Computed values

According to r2SCAN, B2 CoAl(110) (Pm-3m) (8.1 Å film) has an electronic density of states near the Fermi level (within about 0.2 eV) of 0.632 states/eV per atom.
At the PBE level, Mn2AlB2 MAB phase (Cmmm) shows an electronic density of states near the Fermi level (within about 0.2 eV) of 0.501 states/eV per atom, a spin polarisation near the Fermi level of 31.49 % and a maximum local spin moment of 0.393 μB. When it is measured, the ordered moment is 0.71 μB (for Mn, 1.6 K, neutron powder diffraction).
At the r2SCAN level, PtSeTe (P3m1) shows an electronic density of states near the Fermi level (within about 0.2 eV) of 0.294 states/eV per atom and a mean magnitude of the group velocity on the Fermi surface of 5.210 10⁵ m/s.
According to rSCAN, fcc Ti has an electronic density of states near the Fermi level (within about 0.2 eV) of 1.580 states/eV per atom and a mean magnitude of the group velocity on the Fermi surface of 3.492 10⁵ m/s.
According to r2SCAN, half-Heusler MgNiBi(110) (F-43m) (11.1 Å film) has an electronic density of states near the Fermi level (within about 0.2 eV) of 0.481 states/eV per atom.
According to PBEsol, RhCuAl4 (I422) (remark: doubtful) has an electronic density of states near the Fermi level (within about 0.2 eV) of 0.375 states/eV per atom.
At the rSCAN level, rock-salt TiC(110) (Fm-3m) (9.1 Å film) shows an electronic density of states near the Fermi level (within about 0.2 eV) of 0.334 states/eV per atom.
At the PBE level, the (110) surface of RhPd (P4/mmm) (11.5 Å film) shows an electronic density of states near the Fermi level (within about 0.2 eV) of 1.873 states/eV per atom.
At the RPBE level, a (100) surface slab of Fe2Co5 (about 8 Å thick ({310} on the underlying cubic axes)) shows an electronic density of states near the Fermi level (within about 0.2 eV) of 1.186 states/eV per atom, a spin polarisation near the Fermi level of -72.93 % and a maximum local spin moment of 2.998 μB.
At the PBE level, a (111) film of Co (about 8 Å thick) shows an electronic density of states near the Fermi level (within about 0.2 eV) of 0.742 states/eV per atom, a spin polarisation near the Fermi level of -59.72 % and a maximum local spin moment of 1.734 μB.
At the r²SCAN+rVV10 level, TiPtSTe3 (Pm) (remark: doubtful) shows an electronic density of states near the Fermi level (within about 0.2 eV) of 0.173 states/eV per atom.
According to PBEsol, a (10-10) surface slab of LiAuSn (about 8 Å thick, with Mg for the outermost Sn) has an electronic density of states near the Fermi level (within about 0.2 eV) of 0.343 states/eV per atom.